r²SCAN gives orthorhombic Nb2W2CN3 [Pmm2] a density ρ of 11.86 g/cc, a mean nearest-neighbor separation of 2.191 Å, a lattice parameter a of 2.869 Å, a lattice parameter b of 2.927 Å, a c-axis lattice parameter of 10.13 Å and an average distance from the Nb site to its 6 nearest neighbors of 2.245 Å.
GGA-PBEsol gives orthorhombic LaYPtGe [Amm2] a density ρ of 8.646 g/cc, a mean nearest-neighbor separation of 2.866 Å, a lattice parameter a of 4.306 Å, a lattice parameter b of 4.032 Å, a c-axis lattice parameter of 10.96 Å and an average distance from the Pt site to its 3 nearest neighbors of 2.819 Å.
GGA-PBEsol predicts that orthorhombic MnPd [Cmmm] (remark: not the ground state) has a density ρ of 9.340 g/cc, a mean nearest-neighbor separation of 2.644 Å, a lattice parameter a of 3.458 Å, a lattice parameter b of 12.45 Å, a c-axis lattice parameter of 4.000 Å and an average distance from the Pd site to its 12 nearest neighbors of 2.742 Å.
GGA-PBEsol predicts that orthorhombic VRu [Cmmm] has a density ρ of 9.599 g/cc, a mean nearest-neighbor separation of 2.571 Å, a lattice parameter a of 5.868 Å, a lattice parameter b of 6.172 Å, a c-axis lattice parameter of 2.904 Å and an average distance from the Ru site to its 13 nearest neighbors of 2.709 Å.
GGA-PBEsol predicts that monoclinic ScVO4 [P2/c] has a density ρ of 4.405 g/cc, a mean nearest-neighbor separation of 1.826 Å, a lattice parameter a of 4.746 Å, a lattice parameter b of 5.194 Å, a c-axis lattice parameter of 4.933 Å and a β angle of the conventional unit cell of 97.55 deg. As measured, ScVO4 (I41/amd) has a density of 3600 kg/m³.
GGA-PBEsol gives tetragonal ZrSnTe [P4/nmm] a density ρ of 7.892 g/cc, a mean nearest-neighbor separation of 2.977 Å, a lattice parameter a of 4.045 Å, a c-axis lattice parameter of 8.680 Å and an average distance from the Sn site to its 8 nearest neighbors of 2.960 Å. As measured, it has a density of 7.826 g/cm³ (tetragonal, calculated from X-ray cell) and a = 4.061, c = 8.705 Å (single crystal, 300 K, single-crystal X-ray diffraction).
r²SCAN predicts that tetragonal AgCu2SbSe4 [I-42m] has a density ρ of 5.780 g/cc, a mean nearest-neighbor separation of 2.459 Å, a lattice parameter a of 5.849 Å, a c-axis lattice parameter of 11.30 Å and an average distance from the Sb site to its 4 nearest neighbors of 2.576 Å.
r²SCAN predicts that tetragonal YGaAs2 [P-4m2] has a density ρ of 4.539 g/cc, a mean nearest-neighbor separation of 2.580 Å, a lattice parameter a of 4.216 Å, a c-axis lattice parameter of 6.349 Å and an average distance from the As site to its 4 nearest neighbors of 2.644 Å.
r²SCAN predicts that tetragonal ordered Cd0.25Hg0.75Te [I-42m] has a density ρ of 7.173 g/cc, a mean nearest-neighbor separation of 2.842 Å, a lattice parameter a of 6.568 Å, a c-axis lattice parameter of 13.14 Å and a mean interatomic distance between tellurium and its 4 nearest neighbouring atoms of 2.845 Å.
r²SCAN gives La2Al3Ge [Pmm2] a density ρ of 4.845 g/cc, a mean nearest-neighbor separation of 2.788 Å, a lattice parameter a of 4.374 Å, a lattice parameter b of 4.466 Å, a c-axis lattice parameter of 7.569 Å and an average distance from the Ge site to its 3 nearest neighbors of 2.521 Å.
r²SCAN predicts that tetragonal Nb3VAu4 [I4/mmm] has a density ρ of 13.61 g/cc, a mean nearest-neighbor separation of 2.860 Å, a lattice parameter a of 5.720 Å, a c-axis lattice parameter of 8.335 Å, a mean interatomic distance between niobium and its 12 nearest neighbouring atoms of 2.889 Å and a mean interatomic distance between vanadium and its 12 nearest neighbouring atoms of 2.889 Å.
rVV10 predicts that trigonal Mo3SSe2Te3 [P3m1] has a density ρ of 6.796 g/cc, a mean nearest-neighbor separation of 2.620 Å, a lattice parameter a of 3.436 Å, a c-axis lattice parameter of 20.57 Å and an average distance from the Mo site to its 6 nearest neighbors of 2.665 Å.
r²SCAN predicts that monoclinic ZrSnO4 [Pc] has a density ρ of 6.412 g/cc, a mean nearest-neighbor separation of 2.030 Å, a lattice parameter a of 5.160 Å, a lattice parameter b of 5.027 Å, a c-axis lattice parameter of 5.489 Å and a β angle of the conventional unit cell of 94.87 deg.
r²SCAN gives rhombohedral Zr3Ge3N8 [R-3m] a density ρ of 6.030 g/cc, a mean nearest-neighbor separation of 2.047 Å, a lattice parameter a of 6.100 Å, a c-axis lattice parameter of 15.47 Å and a d_avg (Zr site to first-shell neighbours) of 2.119 Å.
GGA-PBEsol predicts that rhombohedral Rb2O [R-3m] has a density ρ of 3.284 g/cc, a mean nearest-neighbor separation of 2.732 Å, a lattice parameter a of 4.187 Å, a c-axis lattice parameter of 37.35 Å and a minimum pair distance r_min around Rb sites of 2.727 Å. Experimentally, Rb2O (fluorite, Fm-3m) has a density of 4.05 g/cm³ (X-ray).
r²SCAN gives hexagonal Ni3Pb [P63/mmc] a density ρ of 11.93 g/cc, a mean nearest-neighbor separation of 2.545 Å, a lattice parameter a of 5.380 Å, a c-axis lattice parameter of 4.255 Å and an average distance from the Ni site to its 10 nearest neighbors of 2.606 Å.